| formula | space group | case | experiment | theory | remark | result |
|---|---|---|---|---|---|---|
| CuSbTe₂ (copper antimony ditelluride) | No. 62 | - | - | PET-OMAD-S+D3(BJ) (machine-learned potential) | - | Voigt–Reuss–Hill shear modulus 14.56 GPa; Hill-averaged Young's modulus 39.51 GPa; isotropic Poisson ratio (VRH) 0.357 |
| zinc-blende ZnSe | No. 216 | under biaxial strain of +3% in the (111) plane | unstrained ZnSe (cubic, F-43m): band gap 2.67 eV (300 K) | PBEsol+D3 | - | calculated minimum vertical band gap 0.762 eV |
| MnPV | No. 129 | under biaxial strain of +1% in the (110) plane | - | PBE | - | magnetization M 0.36 μ_B/atom |
| GeO₈Si₂W | No. 12 | - | - | PBEsol | - | crystal density 6.623 g/cm^3; ⟨dNN⟩ 1.825 angstrom; lattice constant a 8.719 angstrom; lattice parameter b 5.817 angstrom; lattice parameter c 4.358 angstrom; β angle of the conventional unit cell 91.53 deg |
| HfO₆Pb₂Ti | No. 25 | - | - | MACE-MPA-0 (machine-learned potential) | - | volume per atom 14.0 Å3/atom |
| BaGe (barium monogermanide) | No. 63 | - | volume 32.45 Å³/atom (diffraction) | PBE | - | volume per atom 33.9 Å3/atom |
| O₆ReW | - | 2D sheet | - | vdW-DF-cx | - | electronic density of states near the Fermi level (within about 0.2 eV) 0.242 states/eV per atom |
| 1T-platinum(IV) selenide | No. 164 | - | - | r2SCAN | doubtful: it includes the strain energy of another functional's geometry | heat of formation -0.42 eV atom⁻¹ |
| Al4P3As | R3m | +2.25% shear strain between [1-100] and [0001] | - | GFN1-xTB (tight binding) | - | elastic strain energy 1.057 meV/atom; shearing stress (τ) 0.707 GPa |
| MoN₆Ta₂W₃ | No. 156 | under biaxial strain of +2% in the (11-20) plane | - | PET-OMat-S (machine-learned potential) | - | elastic strain energy 9.984 meV/atom; ⟨σ∥⟩ (tension positive) 6.853 GPa |
| Al₄SSe₂Te | No. 143 | under biaxial strain of -1% in the (0001) plane | - | PET-OMat-S+D3(BJ) (machine-learned potential) | - | volume per atom 24.8 Å3/atom |
| MoSi2-type Ni₂Ta | - | 3 GPa | Ni2Ta (I4/mmm) at ambient pressure: volume 13.23 Å³/atom (diffraction) | EAM (force field) | doubtful: it relaxed to a cell whose proportions differ from the given one's by over 8% | volume per atom 12.4 Å3/atom |
| FeNi₃Pd₃Pt | No. 115 | - | - | SevenNet-0 (machine-learned potential) | - | Voigt–Reuss–Hill shear modulus 30.45 GPa; Hill-averaged Young's modulus 86.69 GPa; elastic stiffness c11 210.7 GPa; elastic stiffness c12 207.0 GPa; elastic stiffness c13 162.5 GPa; elastic stiffness c33 222.4 GPa |
| NiZr₂ | No. 140 | 2 GPa | NiZr2 (I4/mcm) at ambient pressure: density 7.234 g/cm³ (single crystal, 293 K); NiZr2 (I4/mcm) at ambient pressure: a = 6.509, c = 5.259 Å (303 K, powder XRD) | PBEsol | - | lattice constant a 6.395 angstrom; lattice parameter c 5.115 angstrom; crystal density 7.657 g/cm^3; ⟨dNN⟩ 2.662 angstrom; minimum first-shell coordination distance d_min of Zr 2.715 angstrom; maximum distance from Zr to its first-shell neighbors 3.386 angstrom |
| Al₇IrPt₄ | No. 10 | 8 GPa | - | PBE | - | volume per atom 16.5 Å3/atom |
| HfSi₄TiV₂ | No. 160 | - | - | rSCAN | - | electronic density of states near the Fermi level (within about 0.2 eV) 0.696 states/eV per atom |
| CN₅Nb₃Zr₃ | No. 8 | - | - | r2SCAN | doubtful: it includes the strain energy of another functional's geometry | heat of formation -1.39 eV atom⁻¹ |
| ScTaO₄ (scandium orthotantalate) | No. 14 | under biaxial strain of -2.4% in the (001) plane | - | optB88-vdW | doubtful | hole effective mass (harmonic mean over directions) 2.708 mₑ |
| HgSe | P3221 | - | - | PBE | - | ⟨dNN⟩ 2.530 angstrom; lattice parameter c 9.972 angstrom; average Se-site bond length (2 nearest neighbors) 2.530 angstrom |
| GeSiW | No. 63 | under biaxial strain of -1% in the (010) plane | - | r2SCAN | - | maximum distance from W to its first-shell neighbors 2.729 angstrom; out-of-plane strain normal to (010) 0.415 % |
| Mn₂O₆Pt | No. 136 | - | - | r2SCAN | - | largest atomic spin magnetic moment 2.950 Bohr magnetons |
| Al₂CuNi | No. 10 | under biaxial strain of +0.5% in the (001) plane | - | PET-OMat-S (machine-learned potential) | - | volume per atom 13.1 Å3/atom |
| AlCo₃S₂Sn | No. 166 | - | - | PET-OMat-S (machine-learned potential) | - | Voigt–Reuss–Hill shear modulus 67.06 GPa; Hill-averaged Young's modulus 167.8 GPa; elastic stiffness c11 219.3 GPa; elastic stiffness c12 64.16 GPa; elastic stiffness c13 54.29 GPa; elastic stiffness c33 228.7 GPa |
| In2GaAlSe6 | P-6m2 | - | - | r2SCAN | doubtful: it includes the strain energy of another functional's geometry | heat of formation -0.61 eV atom⁻¹ |
| ordered Ge₀.₇₅Si₀.₂₅O₂ | No. 5 | under biaxial strain of +1.6% in the (010) plane | - | HSE06@PBE | - | calculated minimum vertical band gap 5.476 eV |
| CdMnSe2 | C2/m | +1% biaxial strain in the (010) plane | - | PBEsol | - | volume per atom 20.9 Å3/atom |
| ordered AlAs₀.₅Sb₀.₅ | No. 160 | - | - | PBE | - | hole effective mass (harmonic mean over directions) 0.178 mₑ |
| Na₂O₄SnSr | No. 187 | +0.8% [0001] uniaxial strain | - | PET-MAD-S 1.6+D3(BJ) (machine-learned potential) | - | volume per atom 15.7 Å3/atom |
| AlCo₄CuSe₈ | No. 216 | -1% [111] uniaxial strain | - | PBE | - | elastic strain energy 0.720 meV/atom; uniaxial tensile stress (negative in compression) -1.221 GPa |
| CaCd₄Sb₄Sr | No. 164 | - | - | PBE | doubtful: the gap is so narrow that the bands may be crossed or inverted | calculated minimum vertical band gap 0.180 eV |
| Ge₂IrPd | No. 4 | - | - | PBE | - | electronic density of states near the Fermi level (within about 0.2 eV) 0.571 states/eV per atom |
| Hf₂NbO₈Ti | No. 3 | - | - | RPBE | doubtful: the average over energy may be far from the value at the Fermi level itself, and can even change the other way | electronic density of states near the Fermi level (within about 0.4 eV) 0.308 states/eV per atom; spin polarisation of the electronic states near the Fermi level 67.39 % |